Computed values

| compound | space group | case | observed | functional | remark | result |
|---|---|---|---|---|---|---|
| NbRhCoAl | P4mm, no. 99 | - | - | WC | - | near-Fermi-level density of states (DOS, window half-width ≈ 0.2 eV) 0.653 states/eV per atom; average vF 4.269 10⁵ m/s |
| rock-salt TiN | Fm-3m | at 4.5 GPa | TiN (Fm-3m) at ambient pressure: volume = 9.51 Å³/atom (diffraction) | r2SCAN meta-GGA | - | average volume per atom 9.3 Å^3/atom |
| CaBe2N2 | I4/mcm | - | - | HSE06@PBE | - | calculated band gap 3.85 eV |
| Sc3InN4 | I4/mmm, no. 139 | - | - | GGA-PBEsol | - | C33 361.8 GPa; C44 150.2 GPa; Poisson's ratio (Hill) 0.222; longitudinal acoustic velocity (polycrystalline average) 8.410 km s⁻¹; transverse wave speed cT in a polycrystalline solid 5.027 km s⁻¹; ΘD (elastic) 732.6 K |
| zinc-blende BP | F-43m | -1% uniaxial strain along [111] | unstrained BP (F-43m): Debye temperature = 985 K | GGA-PBEsol | - | longitudinal acoustic velocity (polycrystalline average) 11.41 km s⁻¹; transverse wave speed cT in a polycrystalline solid 7.383 km s⁻¹; ΘD (elastic) 1070 K |
| hcp osmium | - | 4.5 GPa | - | GGA-PBEsol | - | product of resistivity and electron mean free path in the ab plane 6.329 10⁻¹⁶ Ω m²; ρ × λ parallel to the c axis 4.285 10⁻¹⁶ Ω m² |
| YScGa2N4 | P4mm, no. 99 | - | - | mBJ | doubtful | orientationally averaged effective hole mass (harmonic average) 0.767 m₀ |
| TiNb2B6 | R-3m | - | - | GGA-PBEsol | - | mass density 6.216 g/cm^3; mean distance to the closest neighbouring atom 1.972 angstrom; unit-cell edge length a 5.327 angstrom; lattice parameter c 9.734 angstrom; average bond length from Ti to its 12 closest atoms 2.402 angstrom; average bond length from Nb to its 12 closest atoms 2.407 angstrom |